We ran PW91 on the Ta2O5(010) surface (Pmmn) (6.6 Å thin film) (remark: doubtful: it includes the strain energy of another functional's geometry) and found that its surface energy is 0.74 J/m2.
When a neutral Nb vacancy (next to 6 Se) in NbSSe (P-6m2) (24-atom cell) is calculated with PBE+D3(BJ), the mean outward shift of the defect site's first shell of neighbours is 0.006 Å and the largest shift of a host atom is 0.059 Å.
When Sn2Mo (P6222) is calculated with SCAN (remark: doubtful: it includes the strain energy of another functional's geometry), the energy of formation is 0.20 eV/atom.
We ran DFT (LDA) on the AlBN2(11-20) surface (P3m1) (4.3 Å thin film) (remark: doubtful: it includes the strain energy of another functional's geometry) and found that its surface energy is 1.84 J/m2.
We ran DFT-PBEsol on Ta5V (P2/m) and found that its density of states within about 0.4 eV of the Fermi level is 1.337 states/eV per atom.
When the B11 CuTi(001) surface (17.5 Å thin film) is calculated with DFT-PBE, the work function is 4.18 eV.
When the TiGeSi(110) surface (F222) (8.5 Å thin film) is calculated with DFT (LDA), the density of states within about 0.2 eV of the Fermi level is 0.579 states/eV per atom.
When the delafossite CoPdO2(11-20) surface (R-3m) (7.2 Å thin film) is calculated with DFT-PBEsol, the work function is 4.68 eV. As measured, CoPdO2 (R-3m) has a work function of 7.8 eV (single crystal, (0001) face, scanning tunnelling microscopy).
When In2Sc3N5 (C2/m) is calculated with MACE-MPA-0+D3(BJ) (machine-learned potential), the energy of formation is -1.20 eV/atom.
We ran DFT-PBE on the Ga3NPAs(11-20) surface (P3m1) (3.7 Å thin film) and found that its ionization energy is 5.63 eV.
When a sheet of α-GeSe (Pnma) (1 layer) is calculated with DFT-r2SCAN, the ionization energy is 4.61 eV. Experiment gives GeSe (orthorhombic layered, Pnma) an ionisation energy of 5.48 eV (XPS).
When GaIn3AsN3 (Pm) is calculated with PET-MAD-S 1.6 (machine-learned potential), the bulk modulus is 109 GPa.
When a sheet of TaNbS4 is calculated with DFT-PBEsol (remark: doubtful: the cell and its end members may not have kept one structure), the energy of mixing from TaS2 and NbS2 as such sheets is -2.334 meV/atom.
We ran DFT-PBE on the (11-20) surface of Ga3AlN4 (P3m1) (6.4 Å film) and found that its calculated smallest direct gap is 1.916 eV. Experiment gives Ga3AlN4 (alloy, P63mc) a band gap of 3.95 eV (film, 106 nm, 300 K, spectroscopic ellipsometry).
We ran DFT-PBE on Ge3Si7 (Cm) and found that its lattice constant a is 6.786 Å, its lattice constant b is 19.60 Å and its lattice constant c is 3.919 Å.
We ran DFT-PBEsol on HgNa3 (I4/mmm) and found that its lattice constant a is 5.386 Å and its lattice constant c is 7.573 Å.
We ran HSE06+D3(BJ) on a S atom occupying a Br lattice site in K4Br3Cl (Pm-3m) (1 in every 12 substituted) and found that its calculated widest gap near the Fermi level is 2.867 eV, its calculated gap between filled and empty levels is 1.979 eV, its net spin moment of the cell is 1 μB and its largest spin moment on one atom is 0.507 μB.
We ran PBE+D3(BJ) on alpha-SnO (P4/nmm) and found that its volume is 17.3 Å³/atom. In the lab, it shows a volume of 17.46 Å³/atom (diffraction).
When Cd2NF (R-3m) is calculated with AM05, the density of states within about 0.2 eV of the Fermi level is 0.153 states/eV per atom, the mean Fermi velocity is 2.266 10⁵ m/s, the shear modulus (Hill average) is 32.74 GPa, the Young's modulus (Hill average) is 88.30 GPa, the elastic constant C11 is 163.5 GPa and the elastic constant C12 is 81.46 GPa.
When a Sb atom occupying a Se lattice site (site 2 of 4) in MoWSe4 (P-3m1) (1 in every 24 substituted) is calculated with DFT (LDA) (remark: doubtful), the net spin moment of the cell is 0.000 μB and the largest spin moment on one atom is 0.000 μB.
When a neutral N-on-As antisite in AlGa3N3As (P3m1) (32-atom supercell, elemental reference states) is calculated with PET-MAD-S 1.6 (machine-learned potential), the defect formation energy is -1.57 eV.
When a 2D form of Mo2Te3S (Cm) (layer count 1) is calculated with r²SCAN+rVV10, the mean distance to the nearest neighbour is 2.562 Å, the height between the outermost atoms is 3.732 Å, the lattice constant a is 3.442 Å and the lattice constant b is 5.947 Å.
When a sheet of NiCrO4 is calculated with DFT-PBEsol, the net moment is 0.33 μB/atom.
We ran DFT-PBEsol on a neutral Mo vacancy (site 2 of 2) in WMoN2 (P3m1) (32-atom cell) and found that its density of states within about 0.4 eV of the Fermi level is 0.350 states/eV per atom.